RbLiBi2Mo4O16 (C2/c): theory against experiment

Volume
- calculated, r2SCAN meta-GGA: 14.07 Å³/atom
- expt.: 14.03 Å³/atom (diffraction)